Calculated properties

formula  space group  system  method  remark  result  experimental value
TaO2Br  Cmcm  -  HSE06+D3  -  atomic volume 17 A^3/atom  -
BaYS2  R-3m  -  r2SCAN  -  net magnetization 0.0 μB per atom  -
Cs4LuSc3O8  P212121  temperature: 300  Boltzmann equation in PET-MAD, on a structure that the potential relaxed and DFT didn't  -  phonon ⟨Γ/ω⟩ at 300 K (MLIP, BTE) 12.7 %  -
TaSeS  P63mc  wavelength: 633, thickness: 200  PBEsol, from the optical spectrum  -  ħω_p (Drude) 3.33 eV  -
LaAcRu4  F-43m  -  r2SCAN  -  formation enthalpy 0.0 eV per atom  -
SbTeCl9  P63  -  an independent-particle absorption spectrum (r2SCAN+D4, shifted to HSE06's gap)  -  IPA optical dielectric constant 3.75; long-wavelength birefringence in the independent-particle approximation 0.061; independent-particle refractive index in the long-wavelength limit 1.94; constringence 14.3; calculated absorption onset offset E_onset − E_g 0.05 eV  -
Ba2LaBiO6  C2/m  -  HSE06  without LO-TO splitting  highest phonon wavenumber at q = 0 (without LO–TO splitting) 666 cm-1  -
Zn2TeO3F2  P21/m  -  a learned potential, on a structure that the potential relaxed and DFT didn't  -  equilibrium volume V_0 from ML force field relaxation only (no DFT relaxation) 13.74 A^3/atom; MLIP formation energy (MLIP-relaxed structure, no DFT relaxation) -1.869 eV per atom; machine-learned force field energy above the hull of competing phases (MLFF-optimised geometry, not optimised by DFT) 49 meV/atom  -
GaTeBr3Cl4  P213  -  r2SCAN+D4  -  net magnetization 0.0 μB per atom  -
Ba2Ag2I  R-3m  -  r2SCAN+rVV10, for the best-conducting or the mean polarisation  -  lowest plasmon energy (best-conducting or mean polarization) 8.59 eV  -
Zr2SeS2  C2/m  -  r2SCAN  -  atomic volume 22 A^3/atom  -
MgTiO2(OH)2  Pm  -  r2SCAN  -  density ρ 3.38 g/cm³; signed distance to the hull of all other phases (positive above) 6 meV/atom; cohesive energy E_c 5.22 eV per atom  -
Li2Ag  Pnma  -  r2SCAN  -  atomic volume 16 A^3/atom  -
hexagonal La2O2S  P-3m1  -  r2SCAN with independent particles and G0W0's gap  -  IPA optical dielectric constant 4.27  electronic permittivity 4.67
ThIr2Si2  I4/mmm  -  r2SCAN  -  300 K resistivity of 8-nm-wide square nanowires calculated with the r²SCAN functional 21.1 μΩ-cm  -
HeAs2Se3  Pmn21  -  HSE06  -  calculated energy band gap 2.4 eV  -
KCoO2  R-3m  -  r2SCAN+rVV10  -  density ρ 4.97 g/cm³; signed distance to the hull of all other phases (positive above) 38 meV/atom; cohesive energy E_c 4.38 eV per atom  KCoO2 (tetragonal, P4/nmm): density 3.65 g/cm³ (powder, directly measured, not X-ray density)
K3Ag2Cl5  Imm2  pH: 7  a Pourbaix diagram (r2SCAN+rVV10, with tabulated energies of ions and oxides)  -  Gibbs free energy relative to the stable Pourbaix phases at 1.23 V and pH 7 0.32 eV per atom; mole fraction of constituent elements other than O and H leached or evolved as gas at 1.23 V, pH 7 100 %; Pilling–Bedworth ratio for the O-containing solids formed at pH 7 and 1.23 V 0.0  -
KSnF3  Imm2  -  r2SCAN  without LO-TO splitting  highest phonon wavenumber at q = 0 (without LO–TO splitting) 430 cm-1  -
NaLuO2  R-3m  -  HSE06  -  net magnetization 0.0 μB per atom  -
Li3Be2GeSi  R3m  -  PBEsol with the coupling to phonons  -  Sommerfeld constant γ 5.36 mJ/(mol K²)  -
Mg2NiPtSn2  P-4m2  -  r2SCAN  -  net magnetization 0.0 μB per atom  -
NaSc(SeO3)2  Pnma  -  r2SCAN  -  formation enthalpy -1.9 eV per atom  -
SrInGaTe4  I222  element: Sr  r2SCAN, harmonic  -  frequency of the lowest-lying optic mode at the Brillouin-zone centre calculated with r2SCAN (negative when imaginary) 40 cm-1; highest Γ-point phonon frequency without LO-TO splitting (r2SCAN) 214 cm-1; lowest r2SCAN vibrational frequency among modes that double the unit cell (negative for an imaginary mode) 31 cm-1; r²SCAN maximum phonon frequency ω_max 218 cm-1; mean phonon wavenumber at the r²SCAN level 104 cm-1; upper edge divided by lower edge of the lowest-frequency gap in the r2SCAN phonon spectrum (set to 1 without a gap) 1.06  -